Computed values

Task: estimate the r²SCAN result for Sn substituting for Nb (next to 3 C and 3 N) in Hf4Nb2CN5 (P3m1) (25% Sn).
Answer: density of states within about 0.4 eV of the Fermi energy 0.265 states/eV per atom

Q: What does PBEsol give for ordered Hf0.75Zr0.25O2 (P-42m, No. 111)?
A: The theoretical Eg is 4.36 eV.

Task: estimate the PBE result for the (100) surface of HfZrTi2O8 (I-4m2) (6.8 Å film).
Answer: average nearest-neighbor distance ⟨dNN⟩ 1.869 Å, vertical distance between the film's topmost and bottommost nuclei 5.878 Å and minimum interatomic distance 1.788 Å

Q: What does r²SCAN give for Ta2MoN3 (R32, No. 155)?
A: The density of states within about 0.4 eV of the Fermi energy is 0.333 states/eV per atom and the ΔH_mix relative to MoN (P-6m2) and TaN (P-6m2) is -4.453 meV/atom.

Task: estimate the RPBE result for the (100) surface plane of In2Al5 (C2/m, No. 12) (d_slab = 13.4 Å) (remark: doubtful).
Answer: density of states within about 0.2 eV of the Fermi energy 0.450 states/eV per atom

Task: estimate the PBE result for the (11-20) surface plane of MgCd2Te3 (P3m1, No. 156) (d_slab = 4.7 Å).
Answer: surface energy 0.20 J/m²

Q: What does HSE03 give for a neutral vanadium self-interstitial in layered perovskite Sr2VO4 (35-atom simulation cell)?
A: The total spin magnetic moment of the cell is 10 μ_B and the maximum atom-resolved spin moment is 1.449 μ_B.

Q: What does PBE give for the (110) surface plane of zincblende SnC (3.6 Å thick hydrogen-passivated film)?
A: The theoretical Eg is 3.22 eV.

Q: What does LDA give for tetragonal SrRuO3 (I4/mcm, No. 140)?
A: The density of states within about 0.4 eV of the Fermi energy is 0.674 states/eV per atom, the spin polarization P close to the Fermi level is -9.37 % and the maximum atom-resolved spin moment is 0.711 μ_B.
Experiment gives SrRuO3 (perovskite, Pnma) an ordered moment of 1.4 μB (for Ru, neutron diffraction).

Task: estimate the LDA result for TaNbW2As8 (Cm).
Answer: density of states within about 0.4 eV of the Fermi energy 0.346 states/eV per atom

Task: estimate the Stillinger-Weber (force field) result for CdHg2S3 (Cmc21).
Answer: G_VRH 29.35 GPa, isotropic Young's modulus in the Voigt–Reuss–Hill (VRH) scheme 76.66 GPa, highest phonon frequency at q = 0 for the cell used in the calculation 362.2 cm^-1, ΔH_mix relative to CdS (P63mc) and HgS (P63mc) 0.023 meV/atom, Poisson's ratio νH in the Hill approximation 0.306 and polycrystalline longitudinal sound velocity 3.947 km/s

Task: estimate the r²SCAN result for a neutral vacancy on the N sublattice (V_N) (next to 6 Zr) in ordered Zr0.5Ti0.5N (R-3m, No. 166) (32-atom supercell, elemental reference states) (remark: doubtful: it includes the strain energy of another functional's geometry).
Answer: ΔEf 3.53 eV

Task: estimate the PBE+D3(BJ) result for a neutral vacancy on the Se sublattice (V_Se) (next to 3 Ga) in YGaSe3 (P3m1, No. 156) (35-atom simulation cell).
Answer: average outward movement of the atoms coordinating the defect site -0.035 Å and maximum host-atom displacement Δr_max 0.744 Å

Task: estimate the PBE result for neutral antisite Si on the C sublattice (Si_C) (next to 3 Mo and 1 Si) in MoSi2C3 (P3m1, No. 156) (24-atom simulation cell).
Answer: density of states within about 0.4 eV of the Fermi energy 0.338 states/eV per atom

Q: What does PBE give for a neutral vacancy on the Al sublattice (V_Al) in RuPd4AlI2 (I4/mmm, No. 139) (32-atom simulation cell)?
A: The density of states within about 0.4 eV of the Fermi energy is 0.876 states/eV per atom.

Task: estimate the PBEsol result for a (110) film of Co2GaAl (about 8 Å thick, with Sn for the outermost Al).
Answer: WF 4.62 eV

Task: estimate the PBEsol result for the (100) surface of NbW (Cmmm) (4.8 Å film).
Answer: average nearest-neighbor distance ⟨dNN⟩ 2.653 Å, vertical distance between the film's topmost and bottommost nuclei 2.949 Å and minimum interatomic distance 2.629 Å

Task: estimate the PBEsol result for a neutral vacancy on the Hg sublattice (V_Hg) (site 2 of 3) in Mg3CdHg5Zn3S12 (P31m, No. 157) (24-atom supercell, elemental reference states).
Answer: ΔEf 2.72 eV

Task: estimate the PET-OMat-S (machine-learned potential) result for MgZn7S6Se2 (P3m1, No. 156).
Answer: G_VRH 29.26 GPa, isotropic Young's modulus in the Voigt–Reuss–Hill (VRH) scheme 75.97 GPa, C11 105.0 GPa, C12 46.60 GPa, C13 35.45 GPa and C33 119.8 GPa

Q: What does r2SCAN+D3(BJ)-ATM give for ordered SnS0.25Se1.75 (Pm, No. 6)?
A: The volume is 26.2 Å³/atom.

Task: estimate the PBE result for Zr3O (R-3c).
Answer: unit-cell parameter a 5.659 Å and c lattice constant 15.63 Å
In experiments on Zr3O (R-3c), a = 5.63, c = 15.592 Å (diffraction).

Task: estimate the PBE+D3 result for the (110) surface plane of bcc In (d_slab = 16.2 Å).
Answer: WF 3.90 eV
In the lab, In (I4/mmm) shows a work function of 4.1 eV.

Task: estimate the PBE result for NaLiBa2H6 (I4/mmm).
Answer: unit-cell parameter a 5.847 Å, c lattice constant 8.268 Å, ρ 3.649 g/cc, average nearest-neighbor distance ⟨dNN⟩ 2.175 Å and mean separation ⟨d⟩ between barium and its 12 closest neighbors 2.925 Å

Q: What does PBEsol give for the (001) surface plane of C38-type MnAlGe (d_slab = 17.5 Å)?
A: The WF is 4.65 eV.